First-principles data

LAK predicts that orthorhombic LuCoC2 (Amm2) has an average volume per atom of 12 Å³/atom.
PBE+D3 gives hexagonal SmPd2Al3 (P6/mmm) an average volume per atom of 17 Å³/atom. Experiment gives it a volume of 17.76 Å³/atom (diffraction).
HSE gives TaPt3 (P21/m) an average volume per atom of 15 Å³/atom. Experimentally, TaPt3 (P21/m) has a volume of 15.35 Å³/atom (diffraction).
RPBE predicts that ErAu (Pm-3m) has an average volume per atom of 23 Å³/atom. In the lab, ErAu (Pm-3m) shows a volume of 21.94 Å³/atom (diffraction).